{"formula": "Ga4Ca3As", "sg": "R-3m, rhombohedral", "xc": "r2SCAN meta-GGA", "mass per unit volume [g/cm3]": 4.34, "formation energy with respect to competing phases [meV atom⁻¹]": 46, "cohesive energy of the solid [eV/atom]": 3.31, "density of states at the Fermi level [per eV per atom]": 0.49}
{"formula": "W2LiNa3O8", "sg": "P1, triclinic", "xc": "r²SCAN+rVV10", "average volume per atom [Å³/atom]": 11.9}
{"formula": "Mo3Ti3Zn4O16", "sg": "Pmc21, orthorhombic", "xc": "r²SCANh", "calculated bandgap energy [eV]": 2.50}
{"formula": "Mg3GaN3", "sg": "R3m", "xc": "r2SCAN meta-GGA", "calculated smallest valence-to-conduction band separation at the same k-point [eV]": 1.71}
{"formula": "GaAg6O2", "sg": "P-3m1, trigonal", "case": "no spin", "xc": "r2SCAN meta-GGA", "average volume per atom [Å³/atom]": 15.0}
{"formula": "NaCrSn2Se6", "sg": "P-31m", "xc": "r²SCAN+rVV10", "net magnetization [μ_B/atom]": 0.00}
{"formula": "Li4TiO4", "sg": "Cmcm", "xc": "a learned potential, quasi-harmonic to first order, on a structure that the potential relaxed and DFT didn't", "direction-averaged linear CTE at 300 K (MLIP) [×10⁻⁶ K⁻¹]": 15.1, "average Grüneisen parameter at 300 K from a machine-learning potential": 1.23, "(∂P/∂T)_V at 300 K from a machine-learned interatomic potential [MPa/K]": 3.66, "axial thermal expansivity along a at T = 300 K using a machine-learned force field [×10⁻⁶ K⁻¹]": 10.7, "coefficient of thermal expansion in the b direction at 300 K calculated with a machine learning interatomic potential [×10⁻⁶ K⁻¹]": 26.5, "thermal expansion coefficient along the c axis at 300 K from a machine-learned potential [×10⁻⁶ K⁻¹]": 8.2}
{"formula": "VLiCs2O4", "sg": "Pmn21, orthorhombic", "xc": "G0W0 with spin-orbit coupling", "calculated bandgap energy [eV]": 6.62, "observed": "VLiCs2O4 (orthorhombic Cmc21): band gap = 3.7 eV (powder, UV-vis-NIR diffuse reflectance)"}
{"formula": "CdLi2SiTe4", "sg": "I-4, tetragonal", "xc": "r2SCAN meta-GGA", "net magnetization [μ_B/atom]": 0.00}
{"formula": "MnPbTeI2", "sg": "P3m1, trigonal", "xc": "r²SCAN+rVV10", "mass per unit volume [g/cm3]": 6.26, "formation energy with respect to competing phases [meV atom⁻¹]": 50, "cohesive energy of the solid [eV/atom]": 3.03}
{"formula": "Li2AlB2", "sg": "R-3m", "xc": "r²SCAN+rVV10", "mass per unit volume [g/cm3]": 1.68, "formation energy with respect to competing phases [meV atom⁻¹]": 124, "cohesive energy of the solid [eV/atom]": 4.02, "density of states at the Fermi level [per eV per atom]": 0.25}
{"formula": "Lu2IrPd", "sg": "Fm-3m", "case": "wavelength: 633, thickness: 10", "xc": "PBEsol, from the optical spectrum", "intraband plasma energy ħω_p [eV]": 5.82}
{"formula": "AcTe3S", "sg": "P21/m, monoclinic", "xc": "r²SCAN+rVV10", "average volume per atom [Å³/atom]": 31.4}
{"formula": "ZnBa2F6", "sg": "I4/mmm, tetragonal", "xc": "HSE06 hybrid DFT", "remark": "without LO-TO splitting", "highest phonon wavenumber at q = 0 (without LO–TO splitting) [1/cm]": 459}
{"formula": "AlPt", "sg": "P63/mmc, hexagonal", "xc": "r2SCAN meta-GGA", "average volume per atom [Å³/atom]": 16.6}
{"formula": "SnNb6As", "sg": "Pm-3, cubic", "xc": "r²SCAN+rVV10", "E_form [eV/atom]": -0.34}
{"formula": "Al5CrMoLi", "sg": "P4/mmm, tetragonal", "xc": "r2SCAN meta-GGA", "average volume per atom [Å³/atom]": 14.7}
{"formula": "Rb3N3F2", "sg": "C2/m, monoclinic", "xc": "r2SCAN meta-GGA", "calculated bandgap energy [eV]": 4.50}
{"formula": "BiMg2O6P", "sg": "Pnma, orthorhombic", "xc": "HSE06 hybrid DFT", "calculated bandgap energy [eV]": 5.08}
{"formula": "PdBe3", "sg": "I4/mmm", "xc": "r²SCAN, harmonic", "minimum optical phonon frequency at q = 0 (r2SCAN, imaginary given as negative) [1/cm]": 154, "frequency of the top phonon branch at Γ at the r2SCAN level, ignoring LO-TO splitting [1/cm]": 511, "r2SCAN minimum phonon frequency ω_min over cell-doubling modes (< 0 if imaginary) [1/cm]": -100, "frequency of the leading phonon instability in r²SCAN (negative, 0 if no mode is unstable) [1/cm]": -100, "highest lattice vibrational frequency from the r2SCAN meta-GGA [1/cm]": 564}
{"formula": "TiLi3O3F", "sg": "Pmn21, orthorhombic", "xc": "HSE06 hybrid DFT", "calculated bandgap energy [eV]": 6.39}
{"formula": "ZnI2·H2O", "sg": "P21", "xc": "r2SCAN meta-GGA", "net magnetization [μ_B/atom]": 0.00}
{"formula": "TiCuSiAs", "sg": "P4/nmm", "xc": "r²SCAN+rVV10", "net magnetization [μ_B/atom]": 0.00}
{"formula": "Sr6Si2NH", "sg": "C2/m, monoclinic", "xc": "r2SCAN meta-GGA", "average volume per atom [Å³/atom]": 27.1}
{"formula": "Al7Ca3Li2", "sg": "R-3m, rhombohedral", "xc": "linear response in PBEsol", "electron-phonon coupling strength": 0.34}
{"formula": "NiVP", "sg": "P-62m, hexagonal", "xc": "r2SCAN meta-GGA", "average volume per atom [Å³/atom]": 11.7}
{"formula": "AuSbI4", "sg": "C2/m", "xc": "r2SCAN meta-GGA", "E_form [eV/atom]": -0.25}
{"formula": "CdAg2Pd", "sg": "P4/mmm, tetragonal", "xc": "r2SCAN meta-GGA", "average volume per atom [Å³/atom]": 17.1}
{"formula": "AuRbH2", "sg": "R-3m, rhombohedral", "xc": "r2SCAN meta-GGA", "mass per unit volume [g/cm3]": 4.75, "cohesive energy of the solid [eV/atom]": 2.48}
{"formula": "Sr2AcN2", "sg": "P-3m1", "xc": "r²SCAN+rVV10", "net magnetization [μ_B/atom]": 0.00}
{"formula": "LaNiN", "sg": "P42/mmc", "xc": "r2SCAN meta-GGA", "mass per unit volume [g/cm3]": 7.12, "formation energy with respect to competing phases [meV atom⁻¹]": 89, "cohesive energy of the solid [eV/atom]": 5.41, "density of states at the Fermi level [per eV per atom]": 0.33}
{"formula": "LiNbO3-type MgTiO3", "sg": "R3c", "xc": "r2SCAN meta-GGA", "ε_s": 21.9, "observed": "MgTiO3 (R-3): static permittivity = 17 (ceramic, at 1 MHz)"}